As measured, SiC (24-layer polytype, R3m) has a volume of 10.37 Å³/atom (diffraction). With DFT (PBE), we obtain for SiC in Imm2 a volume of 11.4 Å³/atom.

Experimentally, SrTe (Fm-3m) at ambient pressure has a smallest direct gap of 3.6 eV (optical spectroscopy). With DFT (PBEsol), we obtain for rock-salt strontium monotelluride (at 2 gigapascals) a theoretical band gap of 1.42 eV.

With DFT (PBEsol), we obtain for Ruddlesden-Popper distrontium titanate in I4/mmm (biaxially strained by -3% in the (001) plane, cell otherwise fixed) an energy relative to the unstrained cell of 28.76 meV/atom and a mean in-plane stress, positive in tension of -12.06 GPa.

With PET-OMAD-S (machine-learned potential), we obtain for Al2BSb3 in P3m1 (remark: without LO-TO splitting) a highest zone-center phonon frequency of 540 cm-1.

In experiments on C (Fd-3m), the thermal conductivity is 2200 W/(m K) (300 K). With PET-OMat-S (machine-learned potential), we obtain for C in Fd-3m a mean lattice thermal conductivity at 300 K of 2163 W/(m K) and a mean lattice thermal conductivity at 300 K with a single isotope of each element of 3047 W/(m K).

Calculations on A15 V3Ir with DFT (PBEsol) yield a lowest optical phonon at the zone centre (negative if imaginary) of 136.0 cm⁻¹.

Experimentally, unstrained Rb2S (Fm-3m) has a volume of 37.31 Å³/atom (diffraction). Calculations on antifluorite Rb2S in Fm-3m (+1.5% uniaxial strain along [001]) with PET-MAD-S 1.6 (machine-learned potential) yield a volume of 39.2 Å³/atom.

Calculations on NbNi2Al in Fm-3m with DFT (PBEsol) yield a density of states within about 0.2 eV of the Fermi level of 0.632 states/eV per atom, a mean Fermi velocity of 3.153 10⁵ m/s, a shear modulus (Hill average) of 56.90 GPa, a Young's modulus (Hill average) of 155.8 GPa, an elastic constant C11 of 238.5 GPa and an elastic constant C12 of 179.3 GPa.

In the lab, CaSe (Fm-3m) shows a highest zone-centre phonon of 168 cm⁻¹ (single crystal, infrared reflection). With PET-OMAD-S (machine-learned potential), we obtain for rock-salt CaSe in Fm-3m (remark: without LO-TO splitting) a highest zone-center phonon frequency of 179 cm-1.

With DFT (PBEsol), we obtain for Cd3HgS4 in Cm a shear modulus (Hill average) of 16.74 GPa, a Young's modulus (Hill average) of 46.03 GPa, a highest zone-centre vibration of the computed cell of 294.6 cm⁻¹, an energy of mixing from CdS and HgS in the P63mc structure of 2.014 meV/atom, a Poisson's ratio (Hill average) of 0.374 and a longitudinal speed of sound in a polycrystal of 3.883 km/s.

In the lab, BaF2 (Fm-3m) shows a highest zone-centre phonon of 240.9 cm⁻¹ (fluorite, single crystal, 300 K, Raman spectroscopy). With DFT (PBEsol), we obtain for cubic barium difluoride in Fm-3m (remark: without LO-TO splitting) a highest zone-center phonon frequency of 245 cm-1.

With GW (G₀W₀@PBE), we obtain for KAuF6 (potassium hexafluoroaurate(V)) in R-3m a theoretical band gap of 5.84 eV.

Calculations on LiGaGe in F-43m with PET-OMAD-S (machine-learned potential) yield a shear modulus (Hill average) of 36.49 GPa, a Young's modulus (Hill average) of 89.08 GPa, an elastic constant C11 of 94.03 GPa, an elastic constant C12 of 32.72 GPa, an elastic constant C44 of 40.99 GPa and a Poisson's ratio (Hill average) of 0.221.

With r2SCAN meta-GGA, we obtain for WSiC2 in P-4m2 a density of states within about 0.2 eV of the Fermi level of 0.446 states/eV per atom.

With DFT (PBEsol), we obtain for ordered Mo0.25W0.75 in Fm-3m a longitudinal speed of sound in a polycrystal of 5.468 km/s, a transverse speed of sound in a polycrystal of 2.948 km/s and an elastic Debye temperature of 391.8 K.

With r2SCAN meta-GGA, we obtain for Ti2CN in P4/mmm a density of states within about 0.4 eV of the Fermi level of 0.290 states/eV per atom.

Measurements on SiO2 (phase not stated) find a formation enthalpy of -217.5 kcal/mol (298 K, rotating bomb calorimetry). With DFT (PBEsol), we obtain for beta-cristobalite silicon(IV) oxide in I-42d a formation energy of -2.88 eV/atom.

Calculations on zinc-blende CdTe in F-43m (+3% biaxial strain in the (001) plane, other dimensions held) with SCAN yield an energy relative to the unstrained cell of 15.20 meV/atom and a mean in-plane stress, positive in tension of 2.312 GPa.

Calculations on TaWMoRu in F-43m with MACE-MPA-0 (machine-learned potential) yield a shear modulus (Hill average) of 94.54 GPa, a Young's modulus (Hill average) of 256.1 GPa, an elastic constant C11 of 416.8 GPa, an elastic constant C12 of 232.2 GPa, an elastic constant C44 of 96.05 GPa and a Poisson's ratio (Hill average) of 0.355.

Calculations on Heusler LiIrGa2 (at 3 gigapascals) with DFT (PBEsol) yield a density of states within about 0.2 eV of the Fermi level of 0.372 states/eV per atom, a mean Fermi velocity of 8.339 10⁵ m/s, a shear modulus (Hill average) of 45.38 GPa, a Young's modulus (Hill average) of 124.0 GPa, an elastic constant C11 of 172.8 GPa and an elastic constant C12 of 145.2 GPa.

Calculations on ScAgSe2 in P-3m1 (-0.75% isotropic strain within the (0001) plane) with rev-vdW-DF2 yield a mean electron effective mass of 0.47 m_e.

With PET-OMAD-S (machine-learned potential), we obtain for VRuSi in F-43m a formation energy of -0.26 eV/atom.

When CsF (NaCl structure, Fm-3m) at ambient pressure is measured, the bulk modulus is 23.89 GPa (298 K, from single-crystal elastic constants). Calculations on rock-salt caesium fluoride (at 1 gigapascals) with PET-OMAD-S (machine-learned potential) yield a bulk modulus of 29 GPa.

Calculations on Ag2O (disilver oxide) in P-3m1 (at the lattice parameters of Ti2O) with DFT (PBEsol) yield a phonon-limited resistivity at 300 K of 16.4 μΩ cm.